Computed values

LiCuInS3 (Imm2), pressurized to 1.5 GPa; PET-OMAD-S (machine-learned potential); cell volume per atom: 17.9 Å³ per atom
In3Ga2SbN6 (P3m1); GFN1-xTB (tight binding); cell volume per atom: 15.4 Å³ per atom
B2NP (Pmm2); GFN1-xTB (tight binding) (remark: doubtful); cell volume per atom: 11.8 Å³ per atom
TaSbSe5 (I4mm); PBE; cell volume per atom: 47.0 Å³ per atom
zinc-blende VN (F-43m); PBEsol; cell volume per atom: 10.5 Å³ per atom; vs lab value: VN (Fm-3m): volume 8.79 Å³/atom (diffraction)
Ga3PAs2 (Cmc21); PBEsol; cell volume per atom: 21.7 Å³ per atom
ordered Mg0.5Cd0.5Se0.5Te0.5 (P3m1); PBEsol; cell volume per atom: 30.5 Å³ per atom
ordered InP0.25As0.75 (Cmmm); SevenNet-l3i5 (machine-learned potential); cell volume per atom: 23.2 Å³ per atom
PdNi9Al2 (P4/mmm); PBE; cell volume per atom: 11.6 Å³ per atom
ordered GaP0.6As0.4 (R3m), biaxially strained by -1.2% in the (0001) plane; PBE; cell volume per atom: 21.5 Å³ per atom
Ni4Bi3Sb (P-6m2); PBEsol; cell volume per atom: 18.4 Å³ per atom
ordered NbS0.5Se1.5 (P3m1); PBE+D3(BJ); cell volume per atom: 20.6 Å³ per atom
Ti2Ir3Pt3B2 (P4mm); MACE-MPA-0 (machine-learned potential); cell volume per atom: 14.7 Å³ per atom
Y2CoAl8 (P4/mmm), pressurized to 15 GPa; CHGNet 0.3.0 (machine-learned potential); cell volume per atom: 16.0 Å³ per atom
SrPbTi2O6 (I4mm), ε_[100] = -1.5%, uniaxial; PET-MAD-S 1.6+D3(BJ) (machine-learned potential); cell volume per atom: 12.0 Å³ per atom
LaBi2 (Cmce); MACE-MPA-0 (machine-learned potential); cell volume per atom: 33.6 Å³ per atom
Li2H2SeO5 (P21), ε_[001] = -0.8%, uniaxial; MACE-MPA-0 (machine-learned potential); cell volume per atom: 12.0 Å³ per atom; vs lab value: unstrained Li2H2SeO5 (P21): volume 11.30 Å³/atom (293 K, diffraction)
Y2O3 (R-3), pressurized to 2 GPa; PBEsol; cell volume per atom: 14.9 Å³ per atom; vs lab value: Y2O3 (Ia-3) at ambient pressure: volume 14.87 Å³/atom (diffraction)
Zr3Si3N8 (R3), ε_[0001] = -0.5%, uniaxial; PBE; cell volume per atom: 12.0 Å³ per atom
InGa2As2Sb (Imm2); PET-OMat-S (machine-learned potential); cell volume per atom: 27.7 Å³ per atom
Co2Ni7Cu19 (P4mm); PBE; cell volume per atom: 11.5 Å³ per atom
Hf5SiN8 (F-43m); PBE; cell volume per atom: 12.5 Å³ per atom
alpha-Zr (P63/mmc); PBE; cell volume per atom: 23.4 Å³ per atom; vs lab value: volume 23.28 Å³/atom (diffraction)
ordered Hf0.5Ti0.5Si2 (Amm2), ε_[100] = +1.5%, uniaxial; PBE; cell volume per atom: 15.5 Å³ per atom
NbMo3Se8 (P-6m2); GFN1-xTB (tight binding); cell volume per atom: 19.4 Å³ per atom
InAu3O2 (Pmma); PBEsol; cell volume per atom: 18.6 Å³ per atom
FeCo2Te4 (C2/m), pressurized to 10 GPa; r2SCAN+rVV10 (remark: doubtful); cell volume per atom: 17.8 Å³ per atom
ordered Cs0.5Rb0.5SrCl3 (Amm2), biaxially strained by -0.5% in the (001) plane; PBE; cell volume per atom: 34.3 Å³ per atom
Mg3PAs (Pmm2); PET-OMat-S (machine-learned potential); cell volume per atom: 23.3 Å³ per atom
vacancy-ordered double perovskite Rb2SeBr6 (Fm-3m); MACE-MPA-0 (machine-learned potential); cell volume per atom: 35.9 Å³ per atom
SnGe2SiO8 (Cmm2); MACE-MPA-0 (machine-learned potential); cell volume per atom: 10.0 Å³ per atom
Nb3MoCo8 (P-4m2), pressurized to 12 GPa; SevenNet-0 (machine-learned potential); cell volume per atom: 12.1 Å³ per atom